Measurements on Si0.75Ge0.25 (diamond-type random alloy, Fd-3m) find a highest zone-centre phonon of 502 cm⁻¹ (film, 300 K, Raman scattering). MACE-MPA-0 (machine-learned potential) predicts that GeSi3 (P3m1) (-1.6% uniaxial strain along [0001]) (remark: without LO-TO splitting) has a highest Γ-point phonon frequency of 403 cm-1.